Cs2HgSb4S8 (P-1): theory against experiment

Volume: calculated: r2SCAN+rVV10 30.5 Å³/atom | experiment: 30.05 Å³/atom (296 K, diffraction)